Simulation summary

r2SCAN+U gives ZrV₂O₆ (C2/c, #15) (remark: the magnetic order is undecided) a net magnetization of 0.2 μB/atom.

r2SCAN+rVV10 gives Ta₂Se₅ (P2₁/m, #11) (no spin) a density ρ of 7.83 g/cm³ and a DOS at the Fermi level of 0.33 per eV per atom.

When Nd3Co11B4 (P6/mmm) is measured, the saturation moment per atom is 0.678 μB. r2SCAN meta-GGA predicts that Nd₃Co₁₁B₄ (P6/mmm, #191) (remark: 4f moments left out) has a net magnetization of 0.6 μB/atom.

r2SCAN+rVV10 gives Ti4Te5 (P21/m) (remark: the magnetic order is undecided) a net magnetization of 0.2 μB/atom.

r2SCAN meta-GGA gives Cu₂HfO₄ (R-3m, #166) (remark: the magnetic order is undecided) a maximum local magnetic moment of 0.14 Bohr magnetons, a magnetisation μ0M of 0.06 T, a spin polarization ratio at the Fermi energy (absolute value) of 57 % and an energy by which FM order is favored over the best competing order of 2 meV per magnetic atom.

r2SCAN meta-GGA gives iron(III) titanate (Fe₂TiO₅) (Cmcm, #63) a maximum local magnetic moment of 3.77 Bohr magnetons, a magnetisation μ0M of 0.00 T and an energy by which FM order is favored over the best competing order of -183 meV per magnetic atom.

r2SCAN meta-GGA gives Y₂Sc₃Ni₃ (Pbcm, #57) an enthalpy of formation of -0.3 eV atom⁻¹.

Measurements on PbTa4O11 (R3) find a band gap of 3.8 eV (powder). r2SCANh predicts that PbTa₄O₁₁ (R32, #155) has a calculated band gap of 4.5 eV.

r2SCAN+rVV10 predicts that CuAuO(SeO₃) (P-1, #2) has a density ρ of 7.22 g/cm³, an energy above the convex hull of competing phases of 78 meV per atom and an E_coh of 3.71 eV atom⁻¹.

r2SCAN meta-GGA gives LiMnP (Pnma, #62) an enthalpy of formation of -0.7 eV atom⁻¹.

r2SCAN+rVV10 predicts that TiMoSe2S2 (P3m1) has an enthalpy of formation of -1.1 eV atom⁻¹.

r2SCAN+U gives Ti₂VO₆ (P4₂/mnm, #136) a maximum local magnetic moment of 0.81 Bohr magnetons, a magnetisation μ0M of 0.00 T and an energy by which FM order is favored over the best competing order of -2 meV per magnetic atom.

r2SCAN meta-GGA predicts that the (0 0 1) surface of WFe₃C (P4/mmm, #123) has a surface energy per unit area of 1.9 J/m².

r2SCAN meta-GGA predicts that Li₈FeCo₇Ge₈ (P-4m2, #115) has a V/N of 15 A^3/atom.

r2SCAN meta-GGA gives Ti2Fe3Co4Si3 (P-3m1) a net magnetization of 0.7 μB/atom.

In experiments on VO2 (P21/c), the volume is 9.84 Å³/atom (diffraction). r2SCAN meta-GGA predicts that vanadium(IV) oxide(M1) (P2₁/c, #14) has a V/N of 10 A^3/atom.